Computed values

Formula  Space group  System  Theory  Result  measured
Hf4Zr6Rh9AuSn2Bi8  P-4  temperature: 300  r²SCAN  lattice contribution to the thermal conductivity at 300 K, maximized over direction (Boltzmann equation, r2SCAN functional) 6.48 W/m·K; Tr(κ$_L$)/3 of the isotopically pure material at 300 K (BTE, r2SCAN functional) 6.13 W/m·K; four-phonon scattering rate of heat-carrying phonons normalized to their total rate at 300 K (Boltzmann equation, r2SCAN functional) 2.1 %; κ-weighted median phonon MFP (r2SCAN, BTE, 300 K) 97.3 nm; BTE-calculated LTC along the a axis at 300 K using r2SCAN 5.88 W/m·K; BTE-calculated b-direction phonon thermal conductivity κ$_{ph}$ at 300 K in r2SCAN 5.88 W/m·K  -
thortveitite-type Sc$_2$Si$_2$O$_7$  -  temperature: 300  r²SCAN  lattice contribution to the thermal conductivity at 300 K, maximized over direction (Boltzmann equation, r2SCAN functional) 10.61 W/m·K; Tr(κ$_L$)/3 of the isotopically pure material at 300 K (BTE, r2SCAN functional) 9.95 W/m·K; four-phonon scattering rate of heat-carrying phonons normalized to their total rate at 300 K (Boltzmann equation, r2SCAN functional) 14.7 %; κ-weighted median phonon MFP (r2SCAN, BTE, 300 K) 48.1 nm; BTE-calculated LTC along the a axis at 300 K using r2SCAN 10.13 W/m·K; BTE-calculated b-direction phonon thermal conductivity κ$_{ph}$ at 300 K in r2SCAN 9.11 W/m·K  thermal conductivity 9.3 W/(m K) (polycrystal, 295 K, steady-state thermoreflectance)
rhombohedral LiGa$_6$Si (lithium gallium silicide)  R$\bar{3}$m  temperature: 300  r2SCAN+rVV10  lattice contribution to the thermal conductivity at 300 K, maximized over direction (Boltzmann equation, r2SCAN functional) 3.52 W/m·K; Tr(κ$_L$)/3 of the isotopically pure material at 300 K (BTE, r2SCAN functional) 3.24 W/m·K; four-phonon scattering rate of heat-carrying phonons normalized to their total rate at 300 K (Boltzmann equation, r2SCAN functional) 12.5 %; κ-weighted median phonon MFP (r2SCAN, BTE, 300 K) 111.7 nm; BTE-calculated LTC along the a axis at 300 K using r2SCAN 3.08 W/m·K; BTE-calculated b-direction phonon thermal conductivity κ$_{ph}$ at 300 K in r2SCAN 3.08 W/m·K  -
trigonal LiZr$_3$Co$_3$SnBi$_2$  P3m1  temperature: 300  r2SCAN+rVV10  lattice contribution to the thermal conductivity at 300 K, maximized over direction (Boltzmann equation, r2SCAN functional) 8.82 W/m·K; Tr(κ$_L$)/3 of the isotopically pure material at 300 K (BTE, r2SCAN functional) 8.84 W/m·K; four-phonon scattering rate of heat-carrying phonons normalized to their total rate at 300 K (Boltzmann equation, r2SCAN functional) 2.9 %; κ-weighted median phonon MFP (r2SCAN, BTE, 300 K) 70.2 nm; BTE-calculated LTC along the a axis at 300 K using r2SCAN 8.82 W/m·K; BTE-calculated b-direction phonon thermal conductivity κ$_{ph}$ at 300 K in r2SCAN 8.82 W/m·K  -
trigonal BaCu$_2$SnTe$_2$Se$_2$  P3$_1$21  temperature: 300  r2SCAN+rVV10  lattice contribution to the thermal conductivity at 300 K, maximized over direction (Boltzmann equation, r2SCAN functional) 1.00 W/m·K; Tr(κ$_L$)/3 of the isotopically pure material at 300 K (BTE, r2SCAN functional) 0.99 W/m·K; four-phonon scattering rate of heat-carrying phonons normalized to their total rate at 300 K (Boltzmann equation, r2SCAN functional) 8.4 %; κ-weighted median phonon MFP (r2SCAN, BTE, 300 K) 43.7 nm; BTE-calculated LTC along the a axis at 300 K using r2SCAN 1.00 W/m·K; BTE-calculated b-direction phonon thermal conductivity κ$_{ph}$ at 300 K in r2SCAN 1.00 W/m·K  -
hexagonal CsMgH$_3$ (cesium magnesium hydride)  P6$_3$/mmc  -  r²SCAN  lattice contribution to the thermal conductivity at 300 K, maximized over direction (Boltzmann equation, r2SCAN functional) 3.16 W/m·K  -
rhombohedral TlBiTeSe  R3m  temperature: 300  r2SCAN+rVV10  lattice contribution to the thermal conductivity at 300 K, maximized over direction (Boltzmann equation, r2SCAN functional) 1.10 W/m·K; Tr(κ$_L$)/3 of the isotopically pure material at 300 K (BTE, r2SCAN functional) 1.01 W/m·K; four-phonon scattering rate of heat-carrying phonons normalized to their total rate at 300 K (Boltzmann equation, r2SCAN functional) 14.0 %; κ-weighted median phonon MFP (r2SCAN, BTE, 300 K) 10.3 nm; BTE-calculated LTC along the a axis at 300 K using r2SCAN 1.10 W/m·K; BTE-calculated b-direction phonon thermal conductivity κ$_{ph}$ at 300 K in r2SCAN 1.10 W/m·K  -
cubic Sc$_2$O$_3$  -  temperature: 300  r²SCAN  lattice contribution to the thermal conductivity at 300 K, maximized over direction (Boltzmann equation, r2SCAN functional) 14.22 W/m·K; Tr(κ$_L$)/3 of the isotopically pure material at 300 K (BTE, r2SCAN functional) 14.25 W/m·K; four-phonon scattering rate of heat-carrying phonons normalized to their total rate at 300 K (Boltzmann equation, r2SCAN functional) 2.2 %; κ-weighted median phonon MFP (r2SCAN, BTE, 300 K) 76.9 nm; BTE-calculated LTC along the a axis at 300 K using r2SCAN 14.22 W/m·K; BTE-calculated b-direction phonon thermal conductivity κ$_{ph}$ at 300 K in r2SCAN 14.22 W/m·K  thermal conductivity 17 W/(m K) (bixbyite, 298 K)